DFT results

orthorhombic BeZn4SeTe4 [Imm2] / WC / theoretical minimum direct band gap: 1.285 eV
monoclinic CdZn3Se2Te2 [Cm], under biaxial strain of +3.6% in the (001) plane / DFT (PBEsol) / theoretical minimum direct band gap: 0.397 eV
tetragonal KLi2SbS4 [I-42m], shear strain of +1.5% between the [110] and [001] directions / DFT (PBEsol) / theoretical minimum direct band gap: 1.982 eV
rhombohedral Zn6S3Se2Te [R3m] / hybrid DFT (HSE06) / theoretical minimum direct band gap: 1.270 eV
orthorhombic Bi2TeO6 [Ccce] / GW (G0W0@HSE06) / theoretical minimum direct band gap: 3.658 eV
Sr2SnO4 [Cmce] / DFT (r2SCAN) / theoretical minimum direct band gap: 3.760 eV [measured: optical gap 4.6 eV (roughly, at an unstated temperature, by optical absorption)]
Rb2PdH6 [Fm-3m], +1.6% uniaxial strain along [110], other dimensions held / hybrid DFT (HSE06) / theoretical minimum direct band gap: 4.517 eV
SrCaAuSb [F-43m] / evGW0@r2SCAN / theoretical minimum direct band gap: 0.816 eV
tetragonal InGaN2 [P-4m2] / B3PW91 / theoretical minimum direct band gap: 1.698 eV [measured: In0.5Ga0.5N (alloy, wurtzite, P63mc): band gap 1.75 eV (film, 295 K, optical absorption)]
In2Si2O7 [C2/m], +2% uniaxial strain along [001] / DD-PBE0 / theoretical minimum direct band gap: 6.179 eV
tetragonal Be2SnSiAs4 [I-4] / DFT (r2SCAN) / theoretical minimum direct band gap: 1.398 eV
rhombohedral CdHgS2 [R3m] / HISS / theoretical minimum direct band gap: 1.460 eV
monoclinic AuPS2 [Pm], under biaxial strain of +1% in the (100) plane / r2SCAN+D4 / theoretical minimum direct band gap: 0.968 eV
half-Heusler ZrNiGe, under biaxial strain of +1.5% in the (001) plane / LDA (VWN) / theoretical minimum direct band gap: 0.933 eV
orthorhombic SrZnO2 [Pnma], under an applied pressure of 12 GPa / DD-r2SCANH / theoretical minimum direct band gap: 5.014 eV [measured: SrZnO2 (Pnma): band gap 3.95 eV (nanostructure, optical absorption edge)]
rhombohedral NaRhSe2 [R-3m] / hybrid DFT (HSE06) / theoretical minimum direct band gap: 1.834 eV
Mg3ZnS4 [Cmmm] / r2SCAN-L / theoretical minimum direct band gap: 1.810 eV
La3Si2N3O4 [I-4m2] / hybrid DFT (HSE06) / theoretical minimum direct band gap: 3.005 eV / harmonic mean of the directional hole effective masses: 1.018 m_e
trigonal SrCaNI [P-3m1], under biaxial strain of -0.5% in the (0001) plane / PBE0+SOC / theoretical minimum direct band gap: 3.714 eV
rhombohedral CaBi2S4 [R-3m] / BEEF-vdW / theoretical minimum direct band gap: 1.565 eV
tetragonal ScAlN2 [P4/nmm] / DFT (r2SCAN) / theoretical minimum direct band gap: 0.638 eV
trigonal TiSi2C3 [P3m1], under an applied pressure of 5 GPa / rSCAN / theoretical minimum direct band gap: 1.518 eV
In5Al2P4As3 [R3m] / DFT (r2SCAN) / theoretical minimum direct band gap: 0.973 eV
orthorhombic Mg2CdO3 [Immm] / MN12-SX / theoretical minimum direct band gap: 4.483 eV
orthorhombic BiMoN3 [Cmcm] / hybrid DFT (HSE06) / theoretical minimum direct band gap: 1.796 eV
triclinic Al4Se4BrClI2 [P1], lattice fixed to that of Al4Te4BrClI2 / GW (G0W0@r2SCAN) / theoretical minimum direct band gap: 4.119 eV
cubic Ca2Ta2O7 [Fd-3m], under an applied pressure of 7.5 GPa / hybrid DFT (HSE06) / theoretical minimum direct band gap: 3.811 eV
KMg4Sb3 [R-3m], +2% biaxial strain in the (0001) plane / DD-r2SCANH / theoretical minimum direct band gap: 1.558 eV
trigonal ScAl5N6 [P3m1] / r2SCANh / theoretical minimum direct band gap: 4.123 eV
KSrHgAs [F-43m], on the lattice of KSrHgSb / DD-PBE0 / theoretical minimum direct band gap: 1.006 eV
monoclinic Al4GeO8 [C2/m], uniaxial strain ε = -2% along [100] / r2SCAN+D3(BJ) / theoretical minimum direct band gap: 4.887 eV
tetragonal K2CaMgAs2 [P-4m2] / LAK / theoretical minimum direct band gap: 1.949 eV